{"formula": "Si₂CO₆", "sg": "No. 5", "case": "biaxially strained by -0.5% in the (001) plane", "xc": "DFT-LDA", "volume per atom [Å3/atom]": 10.0}
{"formula": "W₃Mo₃Co₇", "sg": "No. 160", "xc": "DFT (PBEsol)", "formation energy [eV atom⁻¹]": -0.07}
{"formula": "Sc₃InB", "sg": "No. 221", "case": "in the unit cell of Sc₃InN", "xc": "DFT (PBEsol)", "incompressibility [GPa]": 134}
{"formula": "Al₃As₂Sb", "sg": "No. 119", "case": "in the unit cell of Ga₃As₂Sb", "xc": "DFT (PBEsol)", "elastic stiffness coefficient c33 [GPa]": 98.58, "elastic stiffness coefficient c44 [GPa]": 45.00, "ν_VRH": 0.284, "longitudinal acoustic velocity (polycrystalline average) [km s⁻¹]": 5.403, "shear sound speed (polycrystalline) [km s⁻¹]": 2.969, "Debye characteristic temperature from elastic data [K]": 338.9}
{"formula": "cubic CsGeBr₃", "xc": "DFT (r2SCAN)", "volume per atom [Å3/atom]": 33.8}
{"formula": "GeSi₉C₄", "sg": "No. 8", "case": "biaxially strained by +0.5% in the (100) plane", "xc": "DFT (r2SCAN)", "mean density of states in a window of roughly ±0.4 eV centred on EF [states/eV per atom]": 0.075, "strain energy per atom [meV atom⁻¹]": 0.642, "average in-plane stress (σxx + σyy)/2 (tensile > 0) [GPa]": 1.539}
{"formula": "Au₂GaAl₃", "sg": "No. 47", "case": "external pressure of 3 GPa", "xc": "revPBE", "mean density of states in a window of roughly ±0.2 eV centred on EF [states/eV per atom]": 0.394}
{"formula": "TaNb₄CN₄", "sg": "No. 38", "xc": "PET-OMat-S (machine-learned potential)", "volume per atom [Å3/atom]": 11.2}
{"formula": "InNi₃F₇", "sg": "No. 74", "xc": "DFT (r2SCAN)", "max. atomic spin moment ms [μB]": 1.760}
{"formula": "tetragonal perovskite BaTiO₃", "case": "+0.5% uniaxial strain parallel to [001]", "measured": "unstrained BaTiO3 (P4mm): volume 12.86 Å³/atom (diffraction)", "xc": "MACE-MPA-0 (machine-learned potential)", "volume per atom [Å3/atom]": 13.5}
{"formula": "MoAg", "sg": "No. 65", "case": "biaxially strained by +0.8% in the (001) plane", "xc": "PET-OMat-S (machine-learned potential)", "strain energy per atom [meV atom⁻¹]": 1.850, "average in-plane stress (σxx + σyy)/2 (tensile > 0) [GPa]": 2.188}
{"formula": "PbZrO₃", "sg": "No. 87", "xc": "DFT (PBE)", "relative total energy (P4mm phase taken as zero) [meV atom⁻¹]": 21.10}